Computed values

Task: estimate the PBEsol result for Lu2RhNi3 [R-3m].
Answer: bulk modulus 156 GPa

Task: estimate the PBEsol result for In2CdSiAs3P [Cm, monoclinic].
Answer: bulk modulus 64 GPa

Task: estimate the rVV10 result for BiSb3Te6 [Pm].
Answer: bulk modulus 34 GPa
Experiment gives BiSb3Te6 (alloy, R-3m) a bulk modulus of 39 GPa (ultrasonic pulse-echo).

Task: estimate the r2SCAN result for SrO [P63/mmc] (started as P63/mmc).
Answer: bulk modulus 75 GPa
Measurements on SrO (Fm-3m) find a bulk modulus of 87.3 GPa (298 K, adiabatic).

Task: estimate the MACE-MPA-0 (machine-learned potential) result for HgCdSTe [R3m, rhombohedral].
Answer: bulk modulus 39 GPa

Q: What does SevenNet-l3i5 (machine-learned potential) give for Zn2CdMgO4 [I-42m, tetragonal]?
A: The bulk modulus is 116 GPa.

Task: estimate the PBEsol result for Ga3Co2Nb3 [P-62m, hexagonal].
Answer: bulk modulus 175 GPa

Task: estimate the PET-OMAD-S (machine-learned potential) result for ZrHf3Ge4Sb4 [I4mm, tetragonal].
Answer: bulk modulus 104 GPa